{"formula": "Hf3NbFe4", "sg": "P4/mmm", "xc": "HSE06", "remark": "doubtful: it includes the strain energy of another functional's geometry", "enthalpy of formation [eV per atom]": 0.1}
{"formula": "VNi7", "sg": "Fm-3m", "case": "biaxially strained by +2% in the (001) plane", "xc": "PBEsol", "mass per unit volume [g/cm3]": 8.951, "average nearest-neighbor distance [Å]": 2.457, "shortest Ni–neighbor distance in the first coordination shell [Å]": 2.457, "longest Ni bond length in the first coordination shell [Å]": 2.512, "perpendicular strain ε⊥ along the (001) normal [%]": -2.544}
{"formula": "La2GaO2", "sg": "I4/mmm", "xc": "MACE-MPA-0 (machine-learned potential)", "lowest q = 0 optical phonon frequency ν_opt (minus sign if imaginary) [1/cm]": -47.58}
{"formula": "TiAlN2", "sg": "P3m1", "xc": "MACE-MPA-0 (machine-learned potential)", "remark": "doubtful: it relaxed to a cell whose proportions differ from the given one's by over 8%", "average volume per atom [Å³ per atom]": 11}
{"formula": "Ga3Al5As8", "sg": "Cm", "xc": "r2SCAN", "average volume per atom [Å³ per atom]": 23}
{"formula": "Nb2Mn", "sg": "I4/mmm", "xc": "r2SCAN", "θD from elastic constants [K]": 395.2}
{"formula": "Ta3CoNi2Si3", "sg": "P3m1", "xc": "MACE-MPA-0 (machine-learned potential)", "bulk modulus B0 [GPa]": 193}
{"formula": "L10 FePt", "sg": "P4/mmm", "experimental value": "net moment = 1.7 μB/atom", "xc": "OFR2", "net spin moment [Bohr magnetons per atom]": 1.6}
{"formula": "Mo3Al2", "sg": "P4/mbm", "case": "pressure: 10 GPa", "xc": "MS-PBEl", "density of states within about 0.2 eV of the Fermi energy [states/eV per atom]": 0.738}
{"formula": "ZrPtSe2Te2", "sg": "Cm", "xc": "r2SCAN+rVV10", "length of lattice vector a [Å]": 14.11, "length of lattice vector b [Å]": 3.854, "cell length c [Å]": 6.465, "mass per unit volume [g/cm3]": 7.378, "average nearest-neighbor distance [Å]": 2.621, "cell angle beta (conventional cell) [degrees]": 116.4}
{"formula": "Hg2GeSiAs4", "sg": "I-42m", "case": "in the Hg2SnSiAs4 lattice", "xc": "MVS", "density of states within about 0.2 eV of the Fermi energy [states/eV per atom]": 0.062}
{"formula": "U2Co3Si", "sg": "P63/mmc", "case": "+1.2% biaxial strain in the (0001) plane", "experimental value": "unstrained U2Co3Si (MgZn2 type, P63/mmc): a = 5.139, c = 7.585 Å", "xc": "PBEsol", "length of lattice vector a [Å]": 5.098, "cell length c [Å]": 7.370, "mass per unit volume [g/cm3]": 13.63, "average nearest-neighbor distance [Å]": 2.458, "shortest Co–neighbor distance in the first coordination shell [Å]": 2.362, "longest Co bond length in the first coordination shell [Å]": 2.873}